DFT results

We ran r2SCAN on Sc6Sb5Se (C2/m) and found that its rigidity modulus is 44 GPa and its tensile modulus is 110 GPa.

We ran r2SCAN on CuAu-ordered GaAlAs2 and found that its bulk modulus B is 74 GPa.

In experiments on AlSb (F-43m), the volume is 28.86 Å³/atom (diffraction). When AlSb (aluminum antimonide) is calculated with r2SCAN+rVV10, the volume per atom is 29.2 Å³ per atom.

When AgZn2GaSe4 (I-4, #82) is calculated with r2SCAN, the mass per unit volume is 5.45 g/cm^3, the formation energy ΔEcp relative to the most competing phases is 21 meV per atom and the E_coh is 3.02 eV per atom.

When B1 hafnium carbide is calculated with r2SCAN, the net spin moment is 0.00 Bohr magnetons per atom.

Experiment gives MnTe (hexagonal, P63/mmc) a density of 6 g/cm³ (298 K). Experiment gives MnTe (zincblende, F-43m) a band gap of 3.18 eV (film, 10 K) and a band gap of 3.2 eV (film). We ran r2SCANh on zinc blende manganese telluride and found that its calculated minimum vertical gap between the valence and conduction bands is 2.84 eV, its calculated SOC-corrected band gap is 2.68 eV, its mass per unit volume is 4.74 g/cm^3 and its formation energy ΔEcp relative to the most competing phases is -192 meV per atom.

When SrIr3Ge2 (P6/mmm, #191) is calculated with r2SCAN, the volume per atom is 17.7 Å³ per atom.

We ran r2SCAN on the (110) surface of AgGaO2 (Pna21) and found that its E_surf is 0.94 J/m2.

When Mn6CoRu (P4/mmm) is calculated with r2SCAN, the bulk modulus B is 113 GPa.

When NaMgF3 (Pnma) is measured, the shear modulus is 46.7 GPa (orthorhombic perovskite, single crystal, 298 K, isotropic average). When perovskite sodium magnesium fluoride (Pnma, #62) is calculated with r2SCAN, the rigidity modulus is 47 GPa and the tensile modulus is 117 GPa.

We ran r2SCAN on YV6Sn4Sb2 (P6/mmm, #191) (spin-restricted) and found that its volume per atom is 18.4 Å³ per atom.

We ran AFQMC on cohesion (against r2SCAN) on RbNaCdO2 (C2/c) and found that its auxiliary-field quantum Monte Carlo correction to the cohesive energy is 0.00 eV per atom.